According to RPBE, TaY₂LaO₇ [Cmcm] (remark: doubtful: it includes the strain energy of another functional's geometry) has a mixing energy relative to La₃TaO₇ and Y₃TaO₇ in the Cmcm structure of -30.55 meV atom⁻¹. According to r2SCAN, a neutral arsenic vacancy defect in Sb₂AsS₂ [C2/m] (30-atom cell) has a density of states within about 0.4 eV of the Fermi energy of 0.134 states/eV per atom. According to PBE, the (112̄0) surface plane of ZnCd₂STe₂ [P3m1] (6.5 Å film) has an E_vac − E_VBM of 5.32 eV. According to MACE-MPA-0+D3(BJ) (machine-learned potential), the (110) surface of zinc-blende ZnSe [F-43m] (8.0 Å film) has a specific surface energy of 0.55 J m⁻². Experiment gives it a surface energy of 0.6 J/m² ((110) face, fracture energy, fracture experiments). According to PBE, the (110) surface plane of ZrSi₂ (zirconium disilicide) [Cmcm] (14.3 Å film) has a calculated band gap of 0.00 eV. Experimentally, bulk ZrSi2 (Cmcm) has a band gap of 0 eV (metallic, no gap). According to PBE, the (010) surface plane of Bi₂Pb₂Te₅ [Cm] (12.7 Å film) has an E_vac − E_VBM of 4.30 eV. At the LDA level, TiO2 [P3221] shows an atomic volume of 15.8 Å^3/atom. In the lab, TiO2 (P42/mnm) shows a volume of 10.39 Å³/atom (diffraction). At the r2SCAN+rVV10 level, a neutral fluorine interstitial in layered LCO [R3̄m] (28-atom cell, from the pure elements) (remark: doubtful: it includes the strain energy of another functional's geometry) shows a ΔEf of 1.67 eV.